DFT results

1. thiophosphoryl fluoride (PSF3) [Pmn2_1]: optPBE-vdW (remark: without LO-TO splitting) top optical phonon 891 cm⁻¹
2. KRhSe2 [R3m]: PBEsol elastic Debye temperature 270.0 K
3. Ba2MnCo3Sb4 [C222]: PBEsol+DMFT calculated band gap 0.00 eV
4. Cu2HgPbS4 [I-42m]: r2SCAN volume 22.2 Å³ per atom
5. sodium beryllium arsenide (NaBeAs) [P6_3/mmc]: r2SCAN mean electronic relative permittivity 7.074, long-wavelength refractive index (mean over directions) 2.660
6. In2AlGaAs2Sb2 [Pm], on the lattice of In2AlGaP2Sb2: r2SCAN lowest optical phonon at the zone centre (negative if imaginary) 40.04 cm⁻¹
7. L21 ScCu2In, under biaxial strain of +2% in the (001) plane: MS-PBEl volume 16.5 Å³ per atom [lab value: unstrained ScCu2In (Fm-3m): volume = 16.09 Å³/atom (diffraction)]
8. MgMnC2O6 [R-3], under biaxial strain of -1.5% in the (10-10) plane: r2SCAN+rVV10 net moment 0.50 μB per atom